{"formula": "alpha-cesium tin bromide", "case": "-1.2% biaxial strain in the (111) plane", "xc": "DFT (PBEsol)", "total energy per atom referenced to zero strain [meV per atom]": 0.804, "direction-averaged in-plane stress σip (positive for tension) [GPa]": -0.282}
{"formula": "InS", "case": "sheet", "xc": "DFT (PBE)", "valence band maximum below the vacuum level [eV]": 6.36}
{"formula": "Pb₃Zr₂O₇", "sg": "I4/mmm", "case": "at 6 GPa", "xc": "DFT (r2SCAN)", "cell length a [Å]": 4.104, "length of lattice vector c [Å]": 20.79, "crystallographic density Dx [g/cm³]": 8.689, "average nearest-neighbor distance [Å]": 2.171, "smallest first-neighbour distance of zirconium [Å]": 2.053, "first-shell Zr bond distance (max.) [Å]": 2.107}
{"formula": "HfZr₂Ga", "sg": "Fm3̄m", "xc": "PET-OMat-S (machine-learned potential)", "volume per atom [Å³/atom]": 20.6}
{"formula": "titanium nitride", "case": "at 6 GPa", "experiment": "TiN (Fm-3m) at ambient pressure: volume 9.51 Å³/atom (diffraction)", "xc": "DFT-LDA", "volume per atom [Å³/atom]": 8.9}
{"formula": "Ga₂InAlSb₄", "sg": "P3m1", "xc": "DFT (PBEsol)", "remark": "doubtful", "C44 [GPa]": 21.10, "VRH Poisson's ratio": 0.311, "hardness (Vickers, empirical estimate) [GPa]": 3.185, "isotropic aggregate VP [km/s]": 3.822, "transverse elastic wave velocity in the polycrystal [km/s]": 2.001, "elastic Debye temperature θD [K]": 213.8}
{"formula": "Ba₂RuTaO₆", "sg": "Fm3̄m", "xc": "hybrid DFT (HSE06)", "magnetic moment [μ_B/atom]": 0.10}
{"formula": "V₅Mn₅Si₆", "sg": "P31m", "xc": "MACE-MPA-0 (machine-learned potential)", "remark": "not the ground state", "C44 [GPa]": 89.46}
{"formula": "spinel cadmium indate", "sg": "Fd3̄m", "case": "+1.6% biaxial strain in the (001) plane", "xc": "AM05", "effective mass of electrons [m0]": 0.14}
{"formula": "Zr5TaC4", "sg": "P3m1", "case": "at 3 GPa", "xc": "PW91", "DOS within ~0.2 eV of EF [states/eV per atom]": 0.521}
{"formula": "SiC4", "sg": "R3m", "case": "-2% biaxial strain in the (0001) plane", "xc": "DFT (PBE)", "cell length a [Å]": 2.721, "length of lattice vector c [Å]": 34.31, "crystallographic density Dx [g/cm³]": 3.447, "average nearest-neighbor distance [Å]": 1.611, "smallest first-neighbour distance of carbon [Å]": 1.533, "first-shell C bond distance (max.) [Å]": 1.846}
{"formula": "HfTeS₂", "case": "ultrathin sheet", "xc": "SevenNet-l3i5 (machine-learned potential)", "heat of formation [eV per atom]": -1.08}
{"formula": "Ru₂Co₃Al₅", "sg": "P6̄m2", "xc": "DFT-LDA", "magnetic moment [μ_B/atom]": 0.14}
{"formula": "ordered AlP₀.₇₅Sb₀.₂₅", "sg": "Cm", "case": "+1.2% shear strain between [010] and [001]", "xc": "DFT (PBEsol)", "calculated energy band gap [eV]": 0.57}
{"formula": "TaNbO₅", "sg": "Cm", "xc": "DFT (PBE)", "ΔE relative to the C2/m ordered structure (0% unlike pairs) [meV per atom]": 2.206}
{"formula": "W2S3Se", "case": "sheet, +2% uniaxial strain along a shortest lattice vector", "xc": "Stillinger-Weber (force field)", "total energy per atom referenced to zero strain [meV per atom]": 4.313, "2D uniaxial stress σ (positive in tension) [N/m]": 2.345}
{"formula": "TiCrO₃", "sg": "R3c", "xc": "DFT-LDA", "remark": "doubtful: it includes the strain energy of another functional's geometry", "heat of formation [eV per atom]": -2.77}
{"formula": "BN", "sg": "F-43m", "case": "+2% biaxial strain in the (001) plane", "xc": "PBE+D4", "total energy per atom referenced to zero strain [meV per atom]": 12.38, "direction-averaged in-plane stress σip (positive for tension) [GPa]": 16.71}
{"formula": "SrPbTi2O6", "sg": "P4/mmm", "case": "-2% biaxial strain in the (001) plane", "xc": "DFT (PBEsol)", "hole effective mass mh* harmonically averaged over directions [m0]": 0.744, "total energy per atom referenced to zero strain [meV per atom]": 12.33, "direction-averaged in-plane stress σip (positive for tension) [GPa]": -8.264}
{"formula": "NaBa2LaTi4O12", "sg": "P4/mmm", "xc": "DFT (PBE)", "remark": "without LO-TO splitting", "ω_max(Γ) [cm^-1]": 784}
{"formula": "BeCu₃O₄", "sg": "Cm", "xc": "MACE-MPA-0 (machine-learned potential)", "remark": "without LO-TO splitting", "ω_max(Γ) [cm^-1]": 634}
{"formula": "magnesium titanate", "sg": "R3m", "experiment": "MgTiO3 (geikielite, R-3): density 3.895 g/cm³", "xc": "DFT (PBE)", "cell length a [Å]": 5.435, "length of lattice vector c [Å]": 7.074, "crystallographic density Dx [g/cm³]": 3.308, "average nearest-neighbor distance [Å]": 1.875}
{"formula": "InAl₂Sb₃", "sg": "P3m1", "xc": "SevenNet-l3i5 (machine-learned potential)", "shear modulus (VRH average) [GPa]": 15.30, "modulus of elasticity (Hill average) [GPa]": 40.93, "C11 [GPa]": 66.60, "C12 [GPa]": 32.84, "C13 [GPa]": 28.31, "C33 [GPa]": 65.73}
{"formula": "Ta₅Al₂C₃", "sg": "R3̄m", "case": "-1% biaxial strain in the (0001) plane", "xc": "DFT (r2SCAN)", "volume per atom [Å³/atom]": 13.5}
{"formula": "cubic Rb3Bi", "sg": "Fm-3m", "case": "+0.8% uniaxial strain along [110]", "xc": "RPBE", "DOS within ~0.2 eV of EF [states/eV per atom]": 0.049, "total energy per atom referenced to zero strain [meV per atom]": 0.119, "uniaxial stress (tension positive) [GPa]": 0.086}
{"formula": "B₂NP", "sg": "R3m", "xc": "DFT (PBE)", "softest optical mode frequency at q = 0 (negative if unstable) [cm^-1]": 297.0}
{"formula": "YLiOSe", "sg": "P3m1", "xc": "GW (G0W0 from PBE)", "calculated lowest direct bandgap [eV]": 3.054}
{"formula": "LaCoMnSi₂", "sg": "I4̄m2", "xc": "SevenNet-0 (machine-learned potential)", "C44 [GPa]": 47.50}
{"formula": "ordered Si₂.₅Ge₀.₅N₄", "sg": "Cc", "xc": "HSE06@PBE", "calculated lowest direct bandgap [eV]": 5.880}
{"formula": "silver iodide", "sg": "Cmcm", "experiment": "AgI (cubic): density 5.683 g/cm³ (303 K)", "xc": "DFT (r2SCAN)", "crystallographic density Dx [g/cm³]": 6.718, "average nearest-neighbor distance [Å]": 2.981, "cell length a [Å]": 4.074, "b-axis length [Å]": 13.59, "length of lattice vector c [Å]": 4.193, "⟨d⟩ from the Ag site to its 7 NNs [Å]": 3.066}
{"formula": "YAlO3", "sg": "P3m1", "xc": "DFT (PBEsol)", "effective mass of electrons [m0]": 0.37}
{"formula": "HfTi₂NbSi₄", "sg": "Pmmm", "xc": "DFT (r2SCAN)", "crystallographic density Dx [g/cm³]": 6.398, "average nearest-neighbor distance [Å]": 2.620, "cell length a [Å]": 3.656, "b-axis length [Å]": 4.497, "length of lattice vector c [Å]": 7.567, "⟨d⟩ from the Nb site to its 12 NNs [Å]": 2.808}